Task: estimate the PBE+D3(BJ) result for a sheet of TaS2 (R-3m) (3 layers).
Answer: vacuum work function 5.09 eV
In the lab, TaS2 (P63/mmc) shows a work function of 5.6 eV.

Q: What does DFT (PBEsol) give for MoHfN2 (100) (Pnnm) (10.1 Å thick)?
A: The vacuum work function is 4.07 eV.

Q: What does PW91 give for Al2PSb (11-20) (R3m) (6.2 Å thick)?
A: The vacuum work function is 4.99 eV.

Q: What does r2SCAN meta-GGA give for MoTiC2 (11-20) (R-3m) (6.1 Å thick)?
A: The vacuum work function is 4.08 eV.

Task: estimate the r2SCAN+rVV10 result for PbTaSe2 (11-20) (P-6m2) (8.5 Å thick).
Answer: vacuum work function 4.20 eV

Q: What does DFT (PBEsol) give for nickel (311) (9.4 Å thick)?
A: The vacuum work function is 4.82 eV.
Experimentally, Ni (Fm-3m) has a work function of 5.04 eV.

Task: estimate the DFT (PBE) result for Pd2SiGe (001) (P2_1) (21.4 Å thick).
Answer: vacuum work function 4.49 eV

Q: What does DFT (PBEsol) give for hcp magnesium (0001) (P6_3/mmc) (15.5 Å thick)?
A: The vacuum work function is 3.77 eV.
Experiment gives the (0001) surface of Mg (P63/mmc) a work function of 3.84 eV (hcp, (0001) face).

Q: What does DFT (PBEsol) give for D022 tantalum trialuminide (100) (I4/mmm) (15.3 Å thick)?
A: The vacuum work function is 4.38 eV.
In experiments on TaAl3 (phase not stated), the work function is 3 eV (1500 K, approximate).

Q: What does DFT (PBE) give for hcp cesium (0001) (4.4 Å thick)?
A: The vacuum work function is 2.23 eV.
In the lab, Cs (Im-3m) shows a work function of 1.94 eV (mean of literature values).

Q: What does DFT (PBEsol) give for ZrCu2P2 (0001) (P-3m1) (6.1 Å thick)?
A: The vacuum work function is 4.39 eV.

Q: What does DFT (PBE) give for CdLa2Si (010) (Amm2) (9.1 Å thick)?
A: The vacuum work function is 2.88 eV.